According to r2SCAN, AlBiFe2O6 in C2/m (remark: not the ground state) has a largest local spin magnetic moment μ<sub>spin</sub> of 2.541 Bohr magnetons.
According to PBEsol, Cd<sub>2</sub>SSe in No. 166 has a density of 6.680 g/cm3, an average distance from each atom to its closest neighbor of 2.736 Å, a lattice parameter a of 3.890 Å, a length of lattice vector c of 19.11 Å and a mean bond length between the Cd site and its 6 nearest neighbours of 2.754 Å.
At the LDA level, BiSeI in No. 62 (-0.8% axial strain in the [010] direction) (remark: doubtful) shows a hole eff. mass (directional harmonic avg.) of 0.543 m0.
At the PBE level, TiGe<sub>2</sub>TaO<sub>6</sub> in No. 123 shows a density of states within about 0.2 eV of the Fermi energy of 0.309 states/eV per atom.
According to MACE-MPA-0 (machine-learned potential), Ge<sub>3</sub>Si in No. 156 has a volume of 23 Å³ per atom.
At the PET-OMAD-S (machine-learned potential) level, K<sub>2</sub>Si<sub>2</sub>O<sub>5</sub> in No. 88 (+2% (110) biaxial strain, out-of-plane dimension fixed) shows a strain energy of 5.124 meV per atom and an average of the two in-plane principal stresses (tension taken as positive) of 2.410 GPa.
At the r2SCAN level, CoAgCuPd in No. 156 (+2.4% (0001) biaxial strain) shows a magnetic moment per atom of 0.5 μB per atom.
At the PBE0 level, altaite (PbTe) shows a computed minimum vertical band gap of 1.634 eV. Experiment gives it a smallest direct gap of 0.32 eV (rocksalt, 300 K, direct).
According to r2SCAN, B<sub>3</sub>PSb<sub>2</sub> in No. 156 has a hole eff. mass (directional harmonic avg.) of 0.220 m0.
At the PBEsol level, PdRuSi in P-62m shows a computed VBM–CBM gap of 0.0 eV.
At the LAK level, CaS in No. 225 (in the SrS lattice) (remark: without LO-TO splitting) shows a top zone-centre optical mode of 148 cm-1.
According to PBEsol+D3(BJ), an isolated sheet of BiSbTe<sub>3</sub> (strained +1% along both in-plane axes) has a strain energy of 1.398 meV per atom and an average in-plane stress (tensile positive) of 0.751 N/m.
At the PET-OMat-S (machine-learned potential) level, AgY<sub>2</sub>Ge<sub>2</sub> in No. 127 shows a volume of 22 Å³ per atom.
According to PET-OMat-S+D3(BJ) (machine-learned potential), Ga<sub>2</sub>SeS in No. 160 (at a pressure of 4.5 GPa) has a volume of 21 Å³ per atom.
At the vdW-DF-cx+U level, YGdV<sub>2</sub>O<sub>6</sub> in No. 123 (in the LaGdV<sub>2</sub>O<sub>6</sub> lattice) (remark: doubtful) shows a spin polarisation in the vicinity of the Fermi level of 52.52 %.
According to HSE06, rutile TiO<sub>2</sub> has a computed VBM–CBM gap of 3.3 eV. Experimentally, TiO2 (P42/mnm) has a band gap of 3.0 eV (rutile).
At the PBE+D3(BJ) level, W<sub>2</sub>Mo<sub>2</sub>Se<sub>7</sub>Te in No. 156 shows a volume of 20 Å³ per atom.
At the AM05 level, CuAlO<sub>2</sub> in No. 99 (remark: doubtful) shows a minimum optical phonon frequency ω<sub>min</sub> at the Γ point (imaginary modes negative) of -324.6 cm-1.
According to MACE-MPA-0 (machine-learned potential), HfVO<sub>4</sub> in No. 14 (-0.8% axial strain in the [010] direction) has a strain energy of 0.320 meV per atom and an axial stress under uniaxial loading (tensile positive) of -1.104 GPa.
At the r2SCAN level, Ba<sub>2</sub>TiSnO<sub>6</sub> in No. 38 shows a computed minimum vertical band gap of 3.175 eV.
According to PBE, NbAg in No. 123 (+3% (001) biaxial strain) has a density of states within about 0.2 eV of the Fermi energy of 0.962 states/eV per atom and an average band velocity magnitude at E<sub>F</sub> of 5.256 10⁵ m/s.
According to LDA, GaAlN<sub>2</sub> in No. 160 (+2% (0001) biaxial strain) (remark: without LO-TO splitting) has a top zone-centre optical mode of 710 cm-1.
According to SCAN, Ru<sub>3</sub>AgS<sub>3</sub> in No. 176 (in the Mo<sub>3</sub>AgS<sub>3</sub> lattice) has a density of states within about 0.4 eV of the Fermi energy of 0.681 states/eV per atom.
According to PBE, an isolated sheet of Sb<sub>4</sub>S<sub>3</sub>Te<sub>3</sub> has an E<sub>vac</sub> − E<sub>CBM</sub> of 4.9 eV.
At the PET-OMat-S (machine-learned potential) level, CoIrAl<sub>2</sub> in No. 225 shows a volume of 13 Å³ per atom.
At the MS2 level, SnSi<sub>3</sub>C<sub>2</sub>Ge<sub>2</sub> in No. 8 shows a volume of 16 Å³ per atom.
According to PBE+D3(BJ), Bi<sub>2</sub>InSbTe<sub>6</sub> in No. 160 has a computed VBM–CBM gap of 0.0 eV.
According to r2SCAN, CsHgAs<sub>3</sub>O<sub>6</sub> in No. 146 (-1% (0001) biaxial strain) has a hole eff. mass (directional harmonic avg.) of 0.933 m0, a strain energy of 0.965 meV per atom and an average of the two in-plane principal stresses (tension taken as positive) of -0.548 GPa.
According to SevenNet-0 (machine-learned potential), Hf<sub>3</sub>ZrSe<sub>8</sub> in No. 25 has an E<sub>f</sub> of -1.2 eV per atom.
According to PBE, Ca<sub>3</sub>SiGe<sub>5</sub> in No. 146 (-1.6% (0001) biaxial strain) has a volume of 23 Å³ per atom.
According to PBEsol, InS in No. 140 (+0.75% axial strain in the [110] direction) has a volume of 24 Å³ per atom. Experiment gives unstrained InS (Pnnm) a volume of 23.29 Å³/atom (diffraction).
At the PET-MAD-S 1.6 (machine-learned potential) level, L12 ScAl<sub>3</sub> shows a volume of 17 Å³ per atom.